With PBEsol, we obtain for WRuO₄ [Cmmm] (biaxially strained by -1.2% in the (001) plane) an electronic density of states near the Fermi level (within about 0.2 eV) of 0.530 states/eV per atom. With PBE, we obtain for ZnSeO4 [P2/c] an average of the 6 shortest interatomic distances from the Se site of 1.860 Å. With r2SCAN, we obtain for a free-standing 2D crystal of NbSSe (strained +1% along both in-plane axes) (remark: doubtful) a work function of 6.00 eV. Calculations on Ti5Al3N8 [C2/m] with PET-OMat-S (machine-learned potential) yield an atomic volume of 9.2 Å³ per atom. Calculations on YbGeP₂ [P3m1] (4 GPa) with r2SCAN yield an atomic volume of 20.3 Å³ per atom. With PBEsol, we obtain for CdHgZnTe3 [P3m1] (remark: doubtful: it includes the strain energy of another functional's geometry) a formation enthalpy of -0.26 eV atom⁻¹. With PBE, we obtain for RuMn₃O₈ [Pm] (+0.8% [100] uniaxial strain) (remark: not the ground state; doubtful) a largest Ru–ligand distance in the first coordination shell of 2.015 Å and a ⟨ε_⊥⟩ of -0.271 %. With MACE-MPA-0 (machine-learned potential), we obtain for Ag₈SbAs₃ [Amm2] a bulk modulus B_0 of 73 GPa. With LDA, we obtain for a sheet of MoS2 (-2% uniaxial strain along a shortest lattice vector) a calculated band-gap energy of 1.77 eV. Calculations on Nb₂Se₅ [I4/mmm] with SevenNet-0 (machine-learned potential) yield a formation enthalpy of -0.38 eV atom⁻¹. With PBE, we obtain for rock-salt PbTe [Fm-3m] (+1.2% uniaxial strain along [001]) a strain energy E_s of 1.646 meV/atom and a uniaxial stress σ (positive in tension) of 1.223 GPa. With PBE+D3(BJ), we obtain for HgZnTe₂ [R3m] a calculated band-gap energy of 0.00 eV. With r2SCAN, we obtain for SnGeSi2O8 [P3] (+0.8% biaxial strain in the (0001) plane) a unit-cell edge length a of 5.234 Å, a c of 9.130 Å, a ρ_calc of 2.879 g/cm^3, a ⟨d_NN⟩ of 1.648 Å, a shortest Ge–X distance (X in the first shell) of 1.719 Å and a largest Ge–ligand distance in the first coordination shell of 1.734 Å. Calculations on germanium diselenide [Ibam] with HSE06@PBE yield a calculated smallest valence-to-conduction band gap at the same k-point of 1.936 eV. Experiment gives GeSe2 (P21/c) a band gap of 2.74 eV (at an unstated temperature). Calculations on alpha-quartz germanium dioxide with WC yield an atomic volume of 13.3 Å³ per atom. As measured, it has a volume of 13.53 Å³/atom (diffraction). Calculations on zirconium diphosphide [Pnma] (-1% [010] uniaxial strain) with PBEsol yield an atomic volume of 16.2 Å³ per atom. In experiments on unstrained ZrP2 (Pnma), the volume is 16.69 Å³/atom (diffraction). Calculations on AlC [P63/mmc] with BLYP yield an electronic density of states near the Fermi level (within about 0.2 eV) of 0.572 states/eV per atom and an average electron speed at the Fermi level of 4.912 10⁵ m/s. Calculations on Mo6C5 [C2/m] with PET-OMat-S (machine-learned potential) yield a formation enthalpy of 0.00 eV atom⁻¹. With vdW-DF-C09, we obtain for WSnS₃Te [P2₁/m] an electronic density of states near the Fermi level (within about 0.4 eV) of 0.371 states/eV per atom. Calculations on Si₅C₃ [Cm] with MS2 yield an electronic density of states near the Fermi level (within about 0.2 eV) of 0.093 states/eV per atom. Calculations on LiBiHf₂O₆ [C2/m] (biaxially strained by +0.8% in the (001) plane) with MACE-MPA-0+D3(BJ) (machine-learned potential) yield an atomic volume of 15.3 Å³ per atom. Calculations on SnSi₂CGe₂ [Cm] (biaxially strained by +1.2% in the (001) plane) with PET-MAD-S 1.6 (machine-learned potential) yield a strain energy E_s of 2.917 meV/atom and a half-trace of the in-plane stress tensor (compression negative) of 1.972 GPa. With PET-OMat-S (machine-learned potential), we obtain for rhombohedral perovskite lanthanum gallate (-0.75% [0001] uniaxial strain) a strain energy E_s of 0.480 meV/atom and a uniaxial stress σ (positive in tension) of -1.725 GPa. With r2SCAN, we obtain for Ga₄As₃Sb [Amm2] (constrained to the Ga₄P₃Sb lattice) a calculated band-gap energy of 0.55 eV. Experimentally, GaAs0.75Sb0.25 (alloy, F-43m) has a band gap of 1.08 eV (film, 300 K, photoemission).